Simulation summary

formula; symmetry; functional; V/N [Å³/atom]; lab value
PdInF5; C2/c; r²SCAN; 14.6; -
Mn1 N4 V1 Zn3; P2; r²SCAN; 11.4; -
Ni1 O6 Os2; P4_2/mnm; r2SCAN+U; 10.7; -
C1 P2 Sr2 Y2; P4/nmm; r²SCAN; 28.7; -
K3 P2 Rb3; P3m1; r²SCAN; 37.5; -
Os2 Si1; C2/m; r²SCAN; 13.6; -
P4 Sr3 Y2; Pnma; r²SCAN; 28.3; -
In2 Pt2 Te5; P-3m1; r2SCAN+rVV10; 27.9; -
alpha-silver antimony sulfide; C2/c; r²SCAN; 24.3; volume = 23.17 Å³/atom (diffraction)
B6 Nb2 O6 Sc7; P-3m1; r²SCAN; 10.3; -
TeI4 (tellurium tetraiodide); C2/c; r2SCAN+rVV10; 41.4; -
Al2 C1 Mn2 Tb1; P4/mmm; r²SCAN; 15.2; -